formula & symmetry & system & theory & remark & result & experimental value \\
\hline
AgPtB & P-3m1, #164 & uniaxial strain ∥ [11-20]: -2% & HSE06 & doubtful: the cells may differ in a second way, such as a distortion that only some of them made, so their differences needn't come from the stated change & DOS within ~0.4 eV of E$_F$ 0.302 states/eV per atom & - \\
Hf$_2$RhZn$_3$ & P4mm, #99 & - & r²SCAN & - & V/N 16.4 A^3/atom & - \\
MoMnIr$_6$ & P-6m2, #187 & - & MACE-MPA-0 (machine-learned potential) & not the ground state & bulk modulus B$_0$ 294 GPa & - \\
S & Cmcm, #63 & 1.5 GPa & HSE06+D3 & - & unit cell dimension a 9.350 Å; b 5.110 Å; c 3.796 Å; theoretical density 2.348 g/cm3; average nearest-neighbor distance 1.859 Å; minimum first-shell coordination distance d$_{min}$ of S 1.859 Å & S (octahedral (orthorhombic), Fddd) at ambient pressure: density 2.07 g/cm³ (273 K) \\
C & C2/m, #12 & - & r²SCAN & - & V/N 6.1 A^3/atom & C (Fd-3m): volume 5.67 Å³/atom (303 K, diffraction) \\
SrZnAsH & R-3m, #166 & - & r²SCAN & - & theoretical density 4.794 g/cm3; average nearest-neighbor distance 2.208 Å; unit cell dimension a 4.216 Å; c 30.90 Å; ⟨d$_{NN}$⟩ (Sr site, 6-fold coordination) 2.850 Å & - \\
CdSe & P6$_3$/mmc, #194 & starting from the NiAs-type structure & rev-vdW-DF2 & - & E$_f$ -0.45 eV atom⁻¹ & CdSe (α, P63mc): formation enthalpy -143.8 kJ/mol (298.15 K, second law evaluation, transpiration vapour pressure) \\
CsTaCl$_6$ & F-43m, #216 & - & HSE06 & - & electron band mass 2.21 mₑ & - \\
PtAg$_2$Sn$_4$ & C2/m, #12 & - & HSE06 & - & lowest optical-branch frequency at the BZ center (negative for an imaginary mode) 50.16 cm^-1 & - \\
LuAgSi & P-62m & - & r²SCAN & - & DOS within ~0.2 eV of E$_F$ 0.127 states/eV per atom & - \\
HfSnS$_3$Se & Pm, #6 & - & vdW-DF2 & doubtful: this method may have relaxed the cell to another structure than the given one & E$_f$ -0.97 eV atom⁻¹ & - \\
TaMnPd$_6$ & P-6m2, #187 & - & r²SCAN & - & V/N 15.0 A^3/atom & - \\
C8H6N2O2Se4 & P-1 & +0.8% biaxial strain in the (100) plane & HSE06+D3(BJ) & - & calculated direct gap E$_g$,dir 1.379 eV; m$_h$* (harmonic average over directions) 0.537 mₑ & - \\
low-cristobalite AlPO$_4$ & C222$_1$, #20 & - & WC & doubtful: it includes the strain energy of another functional's geometry & E$_f$ -2.62 eV atom⁻¹ & AlPO4 (α, berlinite): formation enthalpy -1733.8 kJ/mol (298.15 K) \\
FeNi$_3$S$_4$ & P-43m, #215 & (001) biaxial strain, ε = +1% & PBEsol & - & E(ε) − E(0) 1.014 meV/atom; ⟨σ$_∥$⟩ (tension positive) 1.185 GPa & - \\
Ta$_2$Mo$_5$ & C2/m, #12 & - & PBEsol+DMFT & - & largest paramagnetic-state d-shell local moment at long times 0.067 μ_B; maximum instantaneous local moment of a d shell 1.747 μ_B; ratio of the quasiparticle effective mass to the band mass 1.069 & - \\
InGaS$_3$ & P6$_1$, #169 & uniaxial strain ∥ [0001]: -1.5% & r²SCAN & - & V/N 23.7 A^3/atom & - \\
LaMgAl$_4$ & F-43m, #216 & - & PBEsol & - & DOS within ~0.2 eV of E$_F$ 0.925 states/eV per atom & - \\
PbBe$_2$ZnSe$_4$ & Pm, #6 & - & evGW@r²SCAN & - & calculated bandgap energy 1.36 eV & - \\
BaMg$_2$Si$_2$O$_7$ & C2/c, #15 & uniaxial strain ∥ [100]: +1% & r²SCAN+D3(BJ)-ATM+SOC & doubtful & m$_h$* (harmonic average over directions) 6.271 mₑ & - \\
TaVSSe$_3$ & P3m1, #156 & - & r²SCAN+rVV10 & - & net magnetic moment μ 0.20 μB/atom & - \\
Cs4HgP2 & R-3m & - & PBEsol & - & calculated direct gap E$_g$,dir 1.135 eV & - \\
velikite (Cu$_2$HgSnS$_4$) & - & uniaxial strain ∥ [100]: -3% & PET-OMAD-S (machine-learned potential) & - & V/N 20.7 A^3/atom & - \\
NbI$_5$ & P-1, #2 & 2 GPa & HSE12 & - & calculated bandgap energy 1.26 eV & NbI5 (phase not stated) at ambient pressure: band gap 1.0 eV \\
Fe$_2$Pt$_5$Zn & I4/mmm, #139 & - & PBEsol & - & V/N 14.0 A^3/atom & - \\
ordered Rb$_{0.5}$K$_{0.5}$N$_3$ & I422, #97 & - & HSE06 & - & calculated bandgap energy 5.50 eV & - \\
CuAl2Se4 & R-3m & - & r²SCAN+rVV10 & doubtful: it includes the strain energy of another functional's geometry & E$_f$ -0.71 eV atom⁻¹ & - \\
CaOF & C2/m, #12 & +3.6% biaxial strain in (001), no Poisson relaxation & r²SCAN+rVV10 & - & electron band mass 1.18 mₑ & - \\
ZrAuSb & Pnma & - & HSE06 & - & V/N 21.2 A^3/atom & - \\
ordered Hf$_{1.5}$Zr$_{0.5}$CS & P-6m2, #187 & P-6m2 site ordering, fraction of unlike pairs = 20% & r²SCAN-L & doubtful: it includes the strain energy of another functional's geometry & energy relative to the ordered P3m1 structure -0.040 meV/atom & - \\
LaPdAl & C2/m, #12 & - & r²SCAN & - & theoretical density 6.482 g/cm3; average nearest-neighbor distance 2.660 Å; unit cell dimension a 11.57 Å; b 4.493 Å; c 5.436 Å; lattice angle β of the conventional cell 99.24 ° & - \\
Co4Al3Si & P4/mmm & - & LDA & - & net magnetic moment μ 0.09 μB/atom & - \\